At the HSE06@PBE level, a two-dimensional structure of ordered W0.5Mo0.5S2 (Cm) (1 layer) shows a theoretical band gap of 2.37 eV. In experiments on W0.5Mo0.5S2 (alloy, P63/mmc), the optical gap is 1.87 eV (1 layer, reflectance contrast at room temperature).